Ti3MoC3 in Cmcm, no. 63 / r2SCAN meta-GGA / volume: 11.2 Å³/atom
Cr5Se8 in C2/m, no. 12 / r2SCAN meta-GGA / volume: 22.9 Å³/atom
Dy2O3 in P-3m1 / r2SCAN+rVV10 / volume: 13.3 Å³/atom [expt.: Dy2O3 (Ia-3): volume = 15.01 Å³/atom (diffraction)]
cubic CsFeO2 / r2SCAN+U / volume: 19.4 Å³/atom